Computed values

AlCd2Pt5Si7 (space group No. 156); r²SCAN; cell volume per atom: 17.4 Å³/atom
NdO12Sm2Ta3 (space group No. 15); r²SCAN; cell volume per atom: 13.0 Å³/atom
LaPt2Si (space group No. 141); r²SCAN; cell volume per atom: 20.0 Å³/atom
Ga23MgRu8 (space group No. 8); r²SCAN; cell volume per atom: 17.7 Å³/atom
ZnGeO3 (space group C2/c); HSE; cell volume per atom: 12.2 Å³/atom
GdNbSc22Se24Te12 (space group No. 6); r²SCAN+rVV10; cell volume per atom: 26.7 Å³/atom
CaIrO3 (calcium iridate) (space group No. 55); r²SCAN; cell volume per atom: 11.6 Å³/atom; vs lab value: CaIrO3 (Cmcm): volume = 11.34 Å³/atom (diffraction)
Hf3In2N2 (space group No. 166); r²SCAN; cell volume per atom: 16.4 Å³/atom
Cd3NaO4 (space group No. 65); r²SCAN; cell volume per atom: 12.7 Å³/atom
BaIPb (space group No. 166); vdW-DF3-opt2; cell volume per atom: 44.7 Å³/atom
CdSnAs2 (cadmium tin arsenide) (space group No. 115); r²SCAN+rVV10; cell volume per atom: 27.9 Å³/atom
Cd15Ge8P32PbSi8 (space group No. 81); HSE; cell volume per atom: 22.1 Å³/atom
AsCuF6N2 (space group No. 62), spin polarisation off; r²SCAN+rVV10; cell volume per atom: 13.7 Å³/atom
Na3Ti14N18 (space group P-31m); r²SCAN; cell volume per atom: 10.4 Å³/atom
CoFe3Li4O8 (space group No. 51); r²SCAN; cell volume per atom: 8.8 Å³/atom
Sc2Rh3Bi2 (space group I4/mmm); r²SCAN; cell volume per atom: 20.1 Å³/atom
Cs2NaTaTe4 (space group No. 70); r²SCAN+rVV10; cell volume per atom: 43.6 Å³/atom
Ni2ZnGe (space group Fm-3m); OFR2; cell volume per atom: 11.7 Å³/atom
GeSi2O6 (space group C2/c); r²SCAN+rVV10; cell volume per atom: 13.4 Å³/atom
CaCl8H32MnN16Zn2 (space group No. 10); r²SCAN+rVV10; cell volume per atom: 9.7 Å³/atom
PtS4Sn (space group No. 164); r²SCAN+rVV10; cell volume per atom: 20.9 Å³/atom
WTc4CoIr2 (space group Amm2); r²SCAN; cell volume per atom: 14.0 Å³/atom
AsMoNa (space group No. 11); r²SCAN+rVV10; cell volume per atom: 20.5 Å³/atom
As2Ca6Cd2S5 (space group No. 166); r²SCAN+rVV10; cell volume per atom: 23.3 Å³/atom
Ga2GeNi2 (space group No. 164); r²SCAN; cell volume per atom: 13.7 Å³/atom
CsSm2AsS2 (space group P-3m1); r²SCAN+rVV10; cell volume per atom: 28.8 Å³/atom
Rb2SrXeO6 (space group Fm-3m); r²SCAN; cell volume per atom: 16.0 Å³/atom
Hg2N11Zr12 (space group No. 164); r²SCAN; cell volume per atom: 13.2 Å³/atom
O8Pr7Te2 (space group No. 166); r²SCAN+D4; cell volume per atom: 19.2 Å³/atom
CsCu15Sn16 (space group No. 164); r²SCAN+rVV10; cell volume per atom: 19.9 Å³/atom
K3OSb (space group No. 8); r²SCAN+rVV10; cell volume per atom: 30.0 Å³/atom
Mn5Ni3Zr4 (space group No. 38); r²SCAN; cell volume per atom: 15.4 Å³/atom